formula & symmetry & case & theory & remark & highest zone-center phonon [cm-1] & experiment \\
\hline
MoP & P-6m2 & +2.4% shear strain between [11-20] and [0001] & DFT-r2SCAN & without LO-TO splitting & 426 & unstrained MoP (P-6m2): highest zone-centre phonon = 409 cm⁻¹ (single crystal, Raman at room temperature) \\
ZrV2C2 & R-3m, #166 & at the lattice parameters of TaV2C2 & SevenNet-0 (machine-learned potential) & without LO-TO splitting & 580 & - \\
monoclinic gallium(III) selenide & - & (010) in-plane biaxial strain of +3% & DFT-PBEsol & without LO-TO splitting & 272 & - \\
SrMgSF2 & P4mm, #99 & - & PET-MAD-S 1.6 (machine-learned potential) & without LO-TO splitting & 394 & - \\
GaSeCl & P21/m & - & PBEsol+D3(BJ) & without LO-TO splitting & 430 & - \\
Si5GeSn4 & R3m, #160 & - & DFT-r2SCAN & without LO-TO splitting & 457 & - \\
LaSc2Ga3 & P4/mmm, #123 & (001) in-plane biaxial strain of +1.6% & DFT-HSE06 & without LO-TO splitting & 230 & - \\
LaNi2Ga2 & I4/mmm & - & DFT-PBEsol & without LO-TO splitting & 250 & - \\
Ag2PbTiS2Se2 & C2, #5 & at the lattice parameters of Ag2PbSnS2Se2 & PET-MAD-S 1.6 (machine-learned potential) & without LO-TO splitting & 375 & - \\
CoAgSn4 & P4/mmm, #123 & - & PET-OMat-S (machine-learned potential) & without LO-TO splitting & 156 & - \\
Cd3ZnTe4 & Amm2, #38 & uniaxial strain ∥ [100]: -3% & DFT-r2SCAN & without LO-TO splitting & 162 & - \\
bismuth niobate & C2/c, #15 & (001) in-plane biaxial strain of +2% & LC-ωPBE & without LO-TO splitting & 822 & unstrained BiNbO4 (Pnna): highest zone-centre phonon = 894 cm⁻¹ (powder, Raman scattering at room temperature) \\